Crystal & Symmetry & Case & Method & Volume [Å³ per atom] & expt. \\
\hline
Sc2Co3Ga & R-3m, #166 & pressure: 5 GPa & optPBE-vdW & 13.8 & - \\
SrAg2Al3 & P6/mmm, #191 & - & DFT (LDA) & 19.1 & - \\
HgBe4Se4Te & Imm2 & - & DFT-r2SCAN & 20.4 & - \\
BiCuSeTe & R-3m, #166 & - & MACE-MPA-0 (machine-learned potential) & 28.2 & - \\
2H-stannic sulfide & P-3m1, #164 & - & PBEsol+D3 & 21.7 & - \\
SrBi2O6 & P-31m, #162 & pressure: 6 GPa & DFT-PBEsol & 14.8 & SrBi2O6 (P-31m) at ambient pressure: volume = 15.77 Å³/atom (diffraction) \\
SrRu2GeAs & I4mm & - & HISS & 18.8 & - \\
spinel cadmium aluminum oxide & - & - & DFT-PBEsol & 10.5 & - \\
Ba2CuAu & P63/mmc, #194 & - & DFT-r2SCAN & 38.3 & - \\
SrAu5 & F-43m & - & PET-OMAD-S (machine-learned potential) & 19.8 & SrAu5 (P6/mmm): volume = 21.10 Å³/atom (diffraction) \\
Hf3ZrCN3 & Pmm2, #25 & - & r2SCAN-L & 11.9 & - \\
TaVSi & Imma, #74 & - & optPBE-vdW & 14.6 & - \\